DFT results

1. FeB-type HfSi (space group Pnma): PBE lattice constant a 6.899 angstrom, length of lattice vector b 3.794 angstrom, c lattice constant 5.248 angstrom, theoretical density 9.990 g cm⁻³, mean nearest-neighbour distance 2.591 angstrom, shortest interatomic distance d_min 2.473 angstrom [observed: a = 6.889, b = 3.772, c = 5.223 Å (diffraction, on the paper's own axes), density 10.28 g/cm³ (X-ray)]
2. LiInO2 (space group I41/amd), Mn substituting for Li, 1 in 8: r²SCAN lattice constant a 4.393 angstrom, c lattice constant 9.239 angstrom, average distance from the dopant site to its 4 nearest neighbors 2.187 angstrom, ΔV/V (per-atom volumes) 2.322 %
3. Cd3 Hg1 Te4 (space group P-43m), chlorine at the tellurium position (Cl(Te)), substitution level 1/16: PBEsol lattice constant a 6.514 angstrom, average distance from the dopant site to its 4 nearest neighbors 2.947 angstrom, ΔV/V (per-atom volumes) 0.756 %
4. Mo1 Nb1 Ru2 (space group P4/mmm), manganese at the niobium position (Mn(Nb)), substitution level 1/8: PBEsol lattice constant a 2.820 angstrom, c lattice constant 7.390 angstrom, average distance from the dopant site to its 12 nearest neighbors 2.675 angstrom, ΔV/V (per-atom volumes) -1.420 %
5. CoFe (space group R-3m): PBE lattice constant a 2.535 angstrom, c lattice constant 12.24 angstrom, theoretical density 8.389 g cm⁻³, mean nearest-neighbour distance 2.511 angstrom, shortest interatomic distance d_min 2.511 angstrom [observed: CoFe (wairauite, Pm-3m): density 8.23 g/cm³ (calculated from X-ray cell)]
6. Nb1 O8 Ti2 V1 (space group P1): LDA lattice constant a 3.756 angstrom, length of lattice vector b 6.397 angstrom, c lattice constant 6.461 angstrom
7. F8 Mn1 Ni3 (space group P2/m): PBEsol lattice constant a 4.684 angstrom, length of lattice vector b 3.090 angstrom, c lattice constant 9.364 angstrom
8. In1 Pd2 Sr2 (space group P-1), silver at the indium position (Ag(In)), substitution level 1/6: r²SCAN lattice constant a 6.026 angstrom, length of lattice vector b 6.024 angstrom, c lattice constant 8.358 angstrom, average distance from the dopant site to its 4 nearest neighbors 2.830 angstrom, ΔV/V (per-atom volumes) -0.741 %
9. As2 Ga5 P3 (space group Cm): PBE lattice constant a 6.860 angstrom, length of lattice vector b 3.963 angstrom, c lattice constant 16.35 angstrom, theoretical density 4.464 g cm⁻³, mean nearest-neighbour distance 2.408 angstrom, average distance between P and its 4 nearest neighbours 2.407 angstrom
10. GeBi2S2Te2, As substituting for S (6-fold site) in a sheet, 1 in 8: PBEsol lattice constant a 4.081 angstrom, vertical distance between the top and bottom atoms 10.48 angstrom, average distance from the dopant site to its 6 nearest neighbors 2.962 angstrom, relative variation of the area per atom -0.473 %
11. WMoS2Se2 (space group Pm), N substituting for S (site 2 of 4), 1 in 8: r²SCAN+D3(BJ) lattice constant a 5.576 angstrom, length of lattice vector b 3.220 angstrom, c lattice constant 12.70 angstrom, average distance from the dopant site to its 3 nearest neighbors 1.997 angstrom, ΔV/V (per-atom volumes) -1.054 %
12. C1 Hf4 N3 (space group R-3m): PBEsol lattice constant a 3.198 angstrom, c lattice constant 31.32 angstrom, theoretical density 13.79 g cm⁻³, mean nearest-neighbour distance 2.250 angstrom, shortest interatomic distance d_min 2.247 angstrom
13. TiTaMo2 (space group Fm-3m): PBEsol lattice constant a 6.329 angstrom
14. Br4 Cu1 Ga1 (space group C2/m): PBE+D3(BJ) lattice constant a 12.49 angstrom, length of lattice vector b 3.759 angstrom, c lattice constant 6.477 angstrom, theoretical density 5.045 g cm⁻³, mean nearest-neighbour distance 2.561 angstrom, lattice angle β of the conventional cell 101.2 °
15. Al1 As2 Ga1 (space group I-4m2): PBEsol lattice constant a 8.052 angstrom, c lattice constant 11.35 angstrom
16. Cd1 S3 Zn2 (space group R3), lithium at the zinc position (Li(Zn)) (site 2 of 2), substitution level 1/8: PBE lattice constant a 6.805 angstrom, c lattice constant 19.67 angstrom, average distance from the dopant site to its 4 nearest neighbors 2.398 angstrom, ΔV/V (per-atom volumes) -0.289 %
17. CsCl-type LaZn: PBE lattice constant a 3.762 angstrom, theoretical density 6.373 g cm⁻³, mean nearest-neighbour distance 3.258 angstrom, shortest interatomic distance d_min 3.258 angstrom [observed: a = 3.75 Å (B2 (CsCl type))]
18. TiTaW2 (space group Cmm2): PBE lattice constant a 3.207 angstrom, length of lattice vector b 4.581 angstrom, c lattice constant 9.107 angstrom, theoretical density 14.81 g cm⁻³, mean nearest-neighbour distance 2.743 angstrom, shortest interatomic distance d_min 2.715 angstrom
19. body-centered tetragonal ZnO, phosphorus at the oxygen position (P(O)), +3% biaxial strain in the (001) plane, 1/16 doping: PBEsol lattice constant a 5.693 angstrom, c lattice constant 3.206 angstrom, average distance from the dopant site to its 4 nearest neighbors 2.254 angstrom, ΔV/V (per-atom volumes) 2.236 %
20. C1 Sn1 (space group Pnnm), arsenic at the tin position (As(Sn)), 25% As doping: PBEsol lattice constant a 5.732 angstrom, length of lattice vector b 6.051 angstrom, c lattice constant 3.582 angstrom, average distance from the dopant site to its 3 nearest neighbors 2.098 angstrom, ΔV/V (per-atom volumes) -4.199 %
21. zinc blende CdSe: PBE lattice constant a 6.202 angstrom [observed: a = 6.05 Å (cubic, 300 K)]
22. Ge1 S4 Sn1 (space group I4_1/a): r²SCAN+D3(BJ) lattice constant a 5.116 angstrom, c lattice constant 22.12 angstrom, theoretical density 3.667 g cm⁻³, mean nearest-neighbour distance 2.261 angstrom, average spacing between adjacent layers 5.529 angstrom
23. Cu2Sb (space group P4/nmm), Ge substituting for Sb, 1 in 8: r²SCAN lattice constant a 3.969 angstrom, c lattice constant 6.035 angstrom, average distance from the dopant site to its 9 nearest neighbors 2.652 angstrom, ΔV/V (per-atom volumes) -1.896 %
24. C3 Ge2 Si1 (space group Cm), indium at the germanium position (In(Ge)) (3-fold site), substitution level 1/12: r²SCAN lattice constant a 10.56 angstrom, length of lattice vector b 3.179 angstrom, c lattice constant 4.697 angstrom, average distance from the dopant site to its 3 nearest neighbors 2.212 angstrom, ΔV/V (per-atom volumes) 1.560 %